Ca₂NiRh₃ (#166), +1% [11̄00] uniaxial strain / PBEsol / average volume per atom 17 Å^3/atom
C₂GaMo₂Ti (#194) / HSE06 / average volume per atom 12 Å^3/atom
Mo2N (R-3m), at 2 GPa / r²SCAN / average volume per atom 12 Å^3/atom; vs observed: Mo2N (I41/amd) at ambient pressure: volume = 11.76 Å³/atom (diffraction)
Ba2AlSbO6 (Fm-3m) / PET-OMAD-S (machine-learned potential) / average volume per atom 13 Å^3/atom
Ir₂ScTi (#65) / optB88-vdW / average volume per atom 16 Å^3/atom
CrTa₂V₃ (#166) / HSE06 / average volume per atom 14 Å^3/atom
O₄Ra₃Sr₃Te₂ (#2) / PET-MAD-S 1.6 (machine-learned potential) / average volume per atom 31 Å^3/atom
Ti2WB6 (R-3m) / rMS-RPBEl / average volume per atom 9 Å^3/atom
Al₂Co₃Zn (#123) / r²SCAN / average volume per atom 11 Å^3/atom
AsIn₃PSb (#156) / PBEsol / average volume per atom 29 Å^3/atom
RuY (#194) / MACE-MPA-0 (machine-learned potential) / average volume per atom 24 Å^3/atom
cubic perovskite O₃SiSr, at 15 gigapascals / r²SCAN / average volume per atom 9 Å^3/atom; vs observed: O3SiSr (C2/c) at ambient pressure: volume = 14.92 Å³/atom (293 K, diffraction)
CHf₂Mg (#160) / r²SCAN / average volume per atom 18 Å^3/atom
Ag₂AuZn (#139) / r²SCAN / average volume per atom 17 Å^3/atom
PtSi2 (Fm-3m) / LDA / average volume per atom 16 Å^3/atom
AsGa₄N₂P (#25) / PBEsol / average volume per atom 16 Å^3/atom